Q: What does r²SCAN+rVV10 give for SnWO4 (Pnna)?
A: The shear modulus G is 40 GPa and the elastic modulus is 105 GPa.

Q: What does r2SCAN meta-GGA give for orthorhombic Fe2WO6 (Pbcn, #60)?
A: The site magnetic moment (max.) is 3.81 μB, the magnetic polarization J is 0.00 T and the ferromagnetic stabilization energy relative to the lowest competing magnetic order is -157 meV per magnetic atom.

Q: What does r²SCAN+rVV10 give for the neutral Se vacancy (V_Se) in orthorhombic Bi4Cu4Se9 (Pnma, #62) (Se-rich)?
A: The formation energy E_f is 1.15 eV.

Q: What does r2SCAN meta-GGA give for Ruddlesden-Popper Ba2ZrO4?
A: The ρ is 6.02 g cm⁻³, the energy relative to the most stable decomposition products is -9 meV/atom and the cohesive energy Ec is 6.40 eV atom⁻¹.

Q: What does vdW-DF3-opt2 give for orthorhombic GaAsSe (Pnma, #62)?
A: The ρ is 5.06 g cm⁻³ and the energy relative to the most stable decomposition products is 26 meV/atom.

Q: What does r2SCAN meta-GGA give for triclinic Lu2ZrO5 (P-1, #2)?
A: The net magnetization is 0.00 μB/atom.

Q: What does r²SCAN+rVV10 give for monoclinic InAsTe3 (P2_1/m, #11)?
A: The bulk modulus is 32 GPa.

Task: estimate the r²SCAN+rVV10 result for rhombohedral Ir3AsSe7 (R3, #146).
Answer: bulk modulus 111 GPa

Task: estimate the HSE06 hybrid DFT result for tetragonal Mg2HgZnSe4 (I-42m, #121).
Answer: V/N 26.2 Å³ per atom

Task: estimate the r2SCAN meta-GGA result for an interstitial H atom (H_i) in orthorhombic KPd5As3 (Cmcm, #63).
Answer: total magnetic moment of the cell with one extra H atom relative to the pristine cell 0.00 μB

Q: What does r²SCAN+rVV10 give for rhombohedral Cs2BaP2O6 (R-3m, #166)?
A: The formation energy is -2.66 eV atom⁻¹.

Task: estimate the r²SCAN+rVV10 result for CoB (Pnma).
Answer: degree of elongation of the equilibrium particle shape 1.11, Wulff shape flatness 1.09, area fraction of the dominant facet family in the Wulff shape 28 %, weighted surface energy of the Wulff shape 3.192 J/m^2, energy of formation for a particle 5 nanometres in size -0.110 eV atom⁻¹ and ECS sphericity 0.94

Q: What does r²SCAN+U give for YTi7Si8O28 (P1)?
A: The shear modulus G is 68 GPa and the elastic modulus is 180 GPa.

Q: What does DFT (PBEsol) give for the (112) surface of HfVGe (I4/mmm)?
A: The surface formation energy is 2.15 J/m^2.

Q: What does r2SCAN meta-GGA give for Ca3Ga3TaSi2O14 (P321)?
A: The V/N is 12.3 Å³ per atom.
Experimentally, it has a volume of 12.34 Å³/atom (293 K, diffraction).

Q: What does r²SCAN+rVV10 give for rhombohedral MgInPSe (R3m, #160)?
A: The shear modulus G is 24 GPa and the elastic modulus is 64 GPa.

Q: What does HSEsol give for triclinic In8As8OS31 (P1, #1)?
A: The formation energy is -0.31 eV atom⁻¹.

Task: estimate the r²SCAN+rVV10 result for orthorhombic ScZr2Sb (Cmcm, #63).
Answer: formation energy -0.64 eV atom⁻¹

Q: What does r2SCAN meta-GGA give for Ag2CdIn2S5 (I-42d) (elements: metals)?
A: The formation energy of the most stable exchange antisite pair is 0.30 eV.

Task: estimate the r2SCAN meta-GGA result for tetragonal FeNi12Ge3 (P4/mmm, #123).
Answer: bulk modulus 213 GPa

Q: What does r2SCAN meta-GGA give for orthorhombic Pd2B (101) (Pnnm, #58)?
A: The surface formation energy is 1.67 J/m^2.

Q: What does r²SCAN+rVV10 give for monoclinic Rb2InGe4As7 (20-1) (Cm, #8) (remark: perhaps lowered by a distortion)?
A: The surface formation energy is 0.45 J/m^2.

Task: estimate the HSE06 hybrid DFT result for tetragonal Ba2TiO4 (dibarium titanate) (I4/mmm, #139).
Answer: formation energy -3.09 eV atom⁻¹
When Ba2TiO4 (P21/c) is measured, the formation enthalpy is -538 kcal/mol (298 K).

Q: What does r²SCAN (on a learned potential's structures, which DFT didn't relax again where its forces were small, with any size correction from that potential's own relaxations) give for ilmenite-type magnesium metagermanate (ion: O, by: vacancy, directions: 3)?
A: The oxygen vacancy migration energy for three-dimensional diffusion is 1.94 eV.